Simulation summary

orthorhombic LiSi2N3 (space group Cmc21) (strained +1.12% in shear between [100] and [001]) was studied in HSE06@PBE, where its theoretical lowest direct bandgap equals 7.120 eV.
Pt3Al (space group Pm-3m) (-0.8% biaxial strain in the (001) plane) was studied in PBEsol, where its theoretical energy gap equals 0.00 eV.
tetragonal NaAlSi (space group P4/nmm) (-1% (110) biaxial strain) was studied in PBE, where its lattice constant a equals 4.129 Å, its unit-cell parameter c equals 7.275 Å, its calculated density equals 2.091 g/cm^3, its nearest-neighbor distance averaged over all atoms equals 2.745 Å, its shortest center-to-vertex distance in the Si coordination polyhedron equals 2.570 Å and its largest Si–ligand distance in the first coordination shell equals 2.570 Å. In the lab, unstrained NaAlSi (P4/nmm) shows a = 4.119, c = 7.362 Å (polycrystal).
fcc Ta was studied in rSCAN, where its DOS(EF) equals 1.087 states/eV per atom and its average Fermi velocity equals 5.979 10⁵ m/s.
orthorhombic Cd3SeTe2 (space group Imm2) was studied in PBEsol, where its mh* (harmonic average over directions) equals 0.124 m_0.
Within non-SCC DFTB (tight binding), SiO2 (space group P6222) (+2.4% biaxial strain in the (0001) plane, other dimensions held) is found to have a strain energy per atom of 13.97 meV/atom and a mean biaxial stress (tension positive) of 6.921 GPa.
Within PBEsol, tetragonal InGaPAs (space group P-4m2) is found to have a lattice constant a of 4.068 Å, a unit-cell parameter c of 11.58 Å, a calculated density of 5.033 g/cm^3, a nearest-neighbor distance averaged over all atoms of 2.468 Å, a shortest center-to-vertex distance in the Ga coordination polyhedron of 2.403 Å and a largest Ga–ligand distance in the first coordination shell of 2.463 Å.
Pb2ZrTiO6 (space group R3m) was studied in vdW-DF-C09 (remark: doubtful: it includes the strain energy of another functional's geometry), where its heat of formation equals -2.76 eV per atom.
Within PBEsol, GeSi3O8 (space group P312) is found to have a me* of 0.71 m_0.
orthorhombic Cu3Se2 (space group Cmm2) was studied in vdW-DF-C09, where its average volume per atom equals 17.4 Å³/atom. In experiments on Cu3Se2 (P-421m), the volume is 17.56 Å³/atom (diffraction).
Within rev-vdW-DF2, hexagonal WMo3Te8 (space group P-6m2) (+1.2% (0001) biaxial strain) is found to have a strain energy per atom of 3.234 meV/atom and a mean biaxial stress (tension positive) of 1.742 GPa.
Within PBEsol, MnP-type PtGe (space group Pnma) is found to have a mean density of states in a window of roughly ±0.2 eV centred on EF of 0.242 states/eV per atom.
VTaCSi (space group R3m) (+2% uniaxial strain along [0001], other dimensions held) was studied in PBE, where its nearest-neighbor distance averaged over all atoms equals 2.245 Å, its shortest center-to-vertex distance in the C coordination polyhedron equals 2.034 Å and its largest C–ligand distance in the first coordination shell equals 2.180 Å.
Within PBE, orthorhombic ZrTi7N4 (space group Amm2) (-3% strain applied along the [001] axis) (remark: without LO-TO splitting) is found to have an ω_max(Γ) of 680 cm-1.
trigonal Al3P2Sb (space group P3m1) was studied in PBE, where its compression modulus equals 67 GPa.
In3Ga4AlAs8 (space group Pm) was studied in r²SCAN, where its theoretical lowest direct bandgap equals 0.445 eV.